Simulation summary

formula; symmetry; system; measured; theory; remark; result
C3Ge4Si; I-42m, no. 121; -; -; PET-OMAD-S+D3(BJ) (machine-learned potential); -; "shear modulus (Hill average) 105.4 GPa; Young's modulus (Hill average) 254.5 GPa; elastic constant C11 246.7 GPa; elastic constant C12 90.09 GPa; elastic constant C13 96.20 GPa; elastic constant C33 247.6 GPa"
As2La2Pt; P63/mmc, no. 194; point defect Sn_As (6-fold site), 1-in-12 replacement; -; GGA-PBEsol; -; density of states within about 0.4 eV of the Fermi level 0.354 states/eV per atom
MnN; I4/mmm, no. 139; point defect S_N, 1-in-16 replacement; -; sX-LDA; -; largest spin moment on one atom 4.232 μB
CoFe2Ni3 (11-20); P-3m1, no. 164; 3.7 Å thick film; -; HSE; doubtful: the cells may be in different spin or electronic states, so their differences needn't come from the stated change; net magnetic moment 1.84 μB per atom
Tb2Pd2In; P4/mbm; -; ordered moment 8.7 μB (for Tb, 1.7 K, neutron powder diffraction); WC; -; "density of states within about 0.2 eV of the Fermi level 5.605 states/eV per atom; spin polarisation near the Fermi level -89.32 %; largest spin moment on one atom 5.876 μB"
MgO4S; I-4, no. 82; -; -; MS-PBEl; -; theoretical band gap 6.36 eV
WMo7N4; Pmm2; neutral Mo vacancy (site 6 of 7), 24-atom cell; -; r²SCAN; -; density of states within about 0.4 eV of the Fermi level 0.518 states/eV per atom
La2Ni2Ga; C2/c; (100) surface, 13.6 Å film; -; HSE; -; density of states within about 0.2 eV of the Fermi level 0.446 states/eV per atom
Hf4Rh3Zn; I4/mmm, no. 139; -; -; HSE; -; theoretical band gap 0.00 eV
CuSnZr (11-20); P63mc, no. 186; 6.6 Å thick film; -; r²SCAN; -; "mean distance to the nearest neighbour 2.685 Å; distance between the film's outermost nuclei 4.799 Å; shortest distance between two atoms 2.620 Å"
NiO8Re2; P-3m1, no. 164; 2D sheet, thickness 1 layer; -; r²SCAN+rVV10; -; ionization potential 8.10 eV
VGeO4; I41md; (110) surface, 6.6 Å film; -; GGA-PBEsol; -; largest spin moment on one atom 1.044 μB
Co12Ta2W; I4/m, no. 87; -; -; GGA-PBEsol; -; formation energy -0.06 eV per atom
Ca2W2N5; C2/m; -; -; PET-OMat-S (machine-learned potential); -; formation energy -0.83 eV per atom
RhRu4Ti5 (110); P4/mmm, no. 123; 6.5 Å thick film; -; optB88-vdW; -; density of states within about 0.2 eV of the Fermi level 0.776 states/eV per atom
Fe6GeMn; P-6m2, no. 187; -; -; HSE; -; "density of states within about 0.4 eV of the Fermi level 0.390 states/eV per atom; spin polarisation near the Fermi level -48.09 %; largest spin moment on one atom 4.005 μB"